r2SCAN+rVV10 gives PdPS (Pbcn) a formation energy from the elements of -0.5 eV atom⁻¹. r2SCAN+U+rVV10 predicts that Li₂NiO₃ (lithium nickel oxide) (C2/m) has a V/N of 8 Å³ per atom. r2SCAN predicts that ZnBe₃₁O₃₂ (zinc beryllium oxide) (Fmm2) has a V/N of 7 Å³ per atom. the study of doping limits (r2SCAN, against HSE06's band edges) predicts that InAl₃Sb₄ (indium aluminum antimonide) (P4̄3m) has an EC − EF at the n-type doping limit of -0.12 eV and an E_pin(p-type) − E_VBM of -0.46 eV. r2SCAN gives a neutral vacancy on the C sublattice in HfZrC₂ (hafnium zirconium carbide) (R3̄m) (C-rich conditions) an energy of formation of 1.4 eV. r2SCAN gives the (120) surface of Gd₇YGa₈O₂₄ (gadolinium yttrium gallium oxide) (Cm) a surface energy per unit area of 1.4 J/m^2. r2SCAN+rVV10 predicts that the F interstitial in Zn₃Te₂Se (Cc) (remark: may include the filling of a band) has an E_bind (single F interstitial) of 1.81 eV. r2SCAN predicts that zincblende HgTe has a formation energy from the elements of -0.2 eV atom⁻¹. In experiments on it, the formation enthalpy is -7.6 kcal/mol, or -0.165 eV/atom (298 K). r2SCAN predicts that Zr₂Ta₃Ge₄ (zirconium tantalum germanide) (Pnma) has a formation energy from the elements of -0.7 eV atom⁻¹. r2SCAN gives NaScGe₂O₆ pyroxene a D_calc of 4.13 g/cm^3, an energy relative to the most stable decomposition products of -29 meV per atom and a cohesive energy Ec of 5.42 eV atom⁻¹. r2SCAN gives TlMo₆Se₈ (thallium molybdenum selenide) (R3̄) a net spin moment of 0.0 Bohr magnetons per atom. r2SCAN+rVV10 predicts that the Rh-Au compound RhAu₄ (I4/m) has a V/N of 16 Å³ per atom. r2SCAN gives the Fe-Co-Ni compound FeCo₃Ni₃ (R3m) a D_calc of 8.95 g/cm^3, an energy relative to the most stable decomposition products of 89 meV per atom and a total density of states (TDOS) at EF of 0.90 per eV per atom. band alignment (HSE06, as a correction to r2SCAN+rVV10) predicts that the (101̄4) surface of NaTbSe₂ (sodium terbium selenide) (R3̄m) (remark: about 1.8 eV less on a face of like energy; 4f levels left out) has a HSE06 min(CBO, VBO) vs. GaAs of 0.21 eV and a VBO for holes coming from GaAs (HSE06, most stable face) of 0.21 eV. r2SCAN predicts that CaZn₁₅Si₈O₄₀ (P1) has a formation energy from the elements of -1.9 eV atom⁻¹. r2SCAN predicts that the Mn-Co-Ga compound MnCo₂Ga₄ (P4/mmm) has a noncollinear stabilization energy relative to the most stable collinear configuration of 0.0 meV per magnetic atom, a non-collinear energy gain ΔE at fixed cell and atomic positions of 0.0 meV per magnetic atom, an E(lowest coplanar or collinear) − E(noncoplanar) of 0.0 meV per magnetic atom, a stabilization energy of the most stable spin configuration found, collinear or not, relative to the trial's own configuration of 0.0 meV per magnetic atom, a net magnetic moment per magnetic atom with unconstrained spin directions of 0.00 Bohr magnetons and a μ₀M (noncollinearity allowed) of 0.00 T. RPBE predicts that Hf2Ga (I4/mcm) (remark: −2.91 eV and −3.11 eV on other faces) has a DFT-RPBE adsorption energy E_ads of O of -2.847 eV. r2SCAN+rVV10 predicts that the Ba-Ir-Ga compound BaIrGa₃ (I4mm) has a net spin moment of 0.0 Bohr magnetons per atom. r2SCAN predicts that NiGa15Si16O48 (P31m) has a compression modulus of 154 GPa. r2SCAN predicts that the (001) surface of Ti₂N (titanium nitride) (Cmcm) has a surface energy per unit area of 2.0 J/m^2. r2SCAN+U predicts that a neutral Mn vacancy in Mn5O8 (C2/m) (Mn-rich) has an energy of formation of 5.5 eV. the study of doping limits (r2SCAN+rVV10, against HSE06's band edges) gives HgCd₂Se₃ (mercury cadmium selenide) (Cc) an EC − EF at the n-type doping limit of -0.62 eV, an E_pin(p-type) − E_VBM of -0.06 eV and a larger of the n-type and p-type doping limits of -0.06 eV. r2SCAN gives a dilute Re solute in Ti3B4 (Immm) a heat of solution of rhenium on the titanium sublattice of -0.46 eV, an enthalpy of solution of Re substituting for Ti at the solubility limit of 0.45 eV and a misfit volume of substitutional rhenium on the titanium sublattice of -3.8 Å3. rev-vdW-DF2 predicts that TbAgTe₂ (terbium silver telluride) (P4̄2₁m) has a V/N of 29 Å³ per atom. r2SCAN+rVV10 predicts that Sr3Bi2Te2S4 (R-3m) has a compression modulus of 38 GPa. band alignment (HSE06, as a correction to r2SCAN+rVV10) predicts that the (101̄2) surface of Ca₂VO₃ (calcium vanadium oxide) (P3̄m1) has a HSE06 min(CBO, VBO) vs. CdTe of -3.44 eV, a VBO for holes coming from CdTe (HSE06, most stable face) of -3.44 eV and a HSE06 conduction band offset relative to CdTe for the most stable surface of 4.89 eV. G0W0 with the Bethe-Salpeter equation (from r2SCAN) predicts that Ca₃SbBO₃ (P6₃/mmc) has a lowest direct excitonic transition energy from G₀W₀ and the Bethe–Salpeter equation of 3.42 eV and a calculated binding energy of the exciton associated with the optical gap of 0.45 eV. r2SCAN gives a neutral S vacancy in BaPd2S4 (P21/m) a total magnetic moment change ΔM upon vacancy formation of 0.00 Bohr magnetons. HSE06 gives GaAl₇O₁₂ (gallium aluminum oxide) (R3̄) a net spin moment of 0.0 Bohr magnetons per atom. an estimate of Ce³⁺'s light (PBEsol ΔSCF and a learned potential's force constants, scaled to measurement) predicts that weberite-type La₃TaO₇ (Cmcm) has an est. Ce(III) 5d-to-4f transition energy in emission of 2.49 eV. r2SCAN gives Sc₇Ru₂Te₂ (scandium ruthenium telluride) (Imm2) a formation energy from the elements of -0.8 eV atom⁻¹. HSE06 gives Sb(N₃)₃ (P1̄) a calculated minimum direct band gap of 3.32 eV and a calculated band-gap energy (incl. SOC) of 3.22 eV.